[PBEsol] cubic BaSrRu2O6 (space group Fm-3m), (111)-plane biaxial strain: -1.5%: net magnetic moment μ = 0.3 μ_B/atom
[MS2] rhombohedral NiFe (space group R-3m), +1% [0001] uniaxial strain: net magnetic moment μ = 1.7 μ_B/atom; vs lab value: unstrained Fe0.5Ni0.5 (alloy, Fm-3m): saturation moment per atom = 1.56 μB (single crystal, 300 K, disordered, volume magnetization)
[PBEsol] monoclinic Ni4SiGe3 (space group Pm), (100)-plane biaxial strain: +3%: unit-cell edge length a = 5.126 angstrom, b-axis lattice constant = 3.501 angstrom, unit-cell edge length c = 5.871 angstrom, density = 7.578 g/cc, mean nearest-neighbor separation = 2.322 angstrom, shortest bond length from Ge to its first coordination sphere = 2.330 angstrom
[LDA] tetragonal BaCaHf2O6 (space group P4mm): theoretical minimum direct energy gap = 3.660 eV
[r2SCAN+D3(BJ)] monoclinic MgSn5O6 (space group Cm), at p = 6 GPa: volume = 15 Å^3/atom
[SevenNet-0 (machine-learned potential)] GeCO4 (space group C2): enthalpy of formation = -1.3 eV atom⁻¹
[PBE+D3(BJ)] hexagonal MoReSe4 (space group P-6m2): enthalpy of formation = -0.4 eV atom⁻¹
[PBEsol] trigonal CdHgTe2 (space group P3m1), +0.5% [11-20] uniaxial strain: min. optical phonon freq. at Γ (imag. as negative) = 22.21 cm⁻¹
[r²SCAN] orthorhombic IrMoO5 (space group Amm2): volume = 13 Å^3/atom
[PET-MAD-S 1.6 (machine-learned potential)] MnP-type nickel monosilicide (space group Pnma), (001)-plane biaxial strain: -1%: volume = 12 Å^3/atom; vs lab value: unstrained NiSi (Pnma): volume = 12.09 Å³/atom (diffraction)
[rev-vdW-DF2] hexagonal GST, [0001]–[1-100] shear strain: +3.6%: mean nearest-neighbor separation = 2.973 angstrom, shortest bond length from Ge to its first coordination sphere = 2.951 angstrom, longest center-to-vertex distance in the Ge coordination polyhedron = 3.018 angstrom
[LDA] monoclinic Ge4N4OS (space group Cm), (001)-plane biaxial strain: -2%: volume = 14 Å^3/atom